| Compound | Space group | Case | Functional | Remark | Result | expt. |
|---|---|---|---|---|---|---|
| AgTlTe(100) | Pnma | - | DFT (r2SCAN) | perhaps lowered by a distortion | surface energy σ 0.32 J/m^2 | - |
| Ag2HgGeSeS3 | P1 | - | r2SCAN+rVV10 | - | volumetric mass density 5.97 g cm⁻³; formation energy ΔE_cp relative to the most competing phases 14 meV atom⁻¹; cohesive energy per atom 3.15 eV atom⁻¹ | - |
| ZnIn2SnP4 | I-42m | (103) surface | DFT (r2SCAN) | - | surface energy σ 0.85 J/m^2 | - |
| Mg2CdO3 | P-3m1 | - | DFT (r2SCAN) | - | enthalpy of formation -2.34 eV atom⁻¹ | - |
| In2La3 | Immm | - | DFT (r2SCAN) | - | bulk modulus 44 GPa | - |
| monoclinic copper germanium sulfide | - | - | r2SCANh | - | enthalpy of formation -0.45 eV atom⁻¹ | formation enthalpy -213.7 kJ/mol (298 K, EMF with Cu4RbCl3I2 solid electrolyte) |
| lisitsynite (KSi2BO6) | - | - | DFT (r2SCAN) | - | hole polaron level above the VBM 2.71 eV; energy gain upon hole self-trapping 1.048 eV | - |
| Ta8MnLi7O24 | C2/m | - | DFT (r2SCAN) | - | mean atomic volume 11.1 Å³ per atom | - |
| Ti2HfC2 | R-3m | - | DFT (PBEsol) | - | theoretical E_g 0.00 eV | - |
| BiCd2O6As | Cmc2_1 | - | hybrid DFT (HSE06) | - | theoretical E_g 3.31 eV | - |
| ZnPdTi4 | P4/mmm | - | r2SCAN+rVV10 | - | bulk modulus 138 GPa | - |
| dysprosium(III) selenide(013) | Pnma | - | r2SCAN+rVV10 | - | surface energy σ 0.77 J/m^2 | - |
| Mo2Zn3O9(10-2) | P2_1/m | - | r2SCAN+U | - | surface energy σ 0.46 J/m^2 | - |
| Y3Gd5O12 | I2_12_12_1 | - | r2SCAN+rVV10 | - | volumetric mass density 6.75 g cm⁻³; formation energy ΔE_cp relative to the most competing phases 0 meV atom⁻¹; cohesive energy per atom 7.26 eV atom⁻¹ | - |
| wurtzite-derived Mg2PN3 | - | - | HSE06+D3 | - | mean atomic volume 10.4 Å³ per atom | volume 10.87 Å³/atom (diffraction) |
| In2Ba3O6 | I4/mmm | - | DD-RSH-CAM with spin-orbit coupling | - | theoretical E_g 3.15 eV | band gap 2.8 eV (tetragonal, powder) |
| Ag2CuCa3 | Pnma | - | r2SCAN+rVV10 | - | volumetric mass density 4.31 g cm⁻³; formation energy ΔE_cp relative to the most competing phases 22 meV atom⁻¹; cohesive energy per atom 3.05 eV atom⁻¹; total DOS at the Fermi energy 0.38 per eV per atom | - |
| Ga2InAs3 | Cc | - | TASK | - | theoretical E_g 1.13 eV | - |
| Ni2ZrCaAs2 | P6_3/mmc | - | r2SCAN+rVV10 | - | bulk modulus 112 GPa | - |
| gadolinium disilicide(10-11) | P6/mmm | - | DFT (r2SCAN) | - | r²SCAN adsorption energy of H 0.02 eV | - |
| TaHfN2 | Pbcm | - | RPBE | - | DFT (RPBE) adsorption energy for H* -0.775 eV | - |
| Pb15MnS48 | P1 | - | hybrid DFT (HSE06) | - | theoretical E_g 0.76 eV | - |
| TiHf2Si2(201) | P4/mbm | - | DFT (r2SCAN) | on (201), O next to Hf and Ti, H to Hf and Si | kinetic barrier to dissociation of surface-bound H2O with the r2SCAN meta-GGA 0.28 eV; r²SCAN transition state energy for dissociative chemisorption of H2O -0.639 eV | - |
| CaLaMgTaO6 | P21 | - | r2SCAN+rVV10 | - | mean atomic volume 12.2 Å³ per atom | - |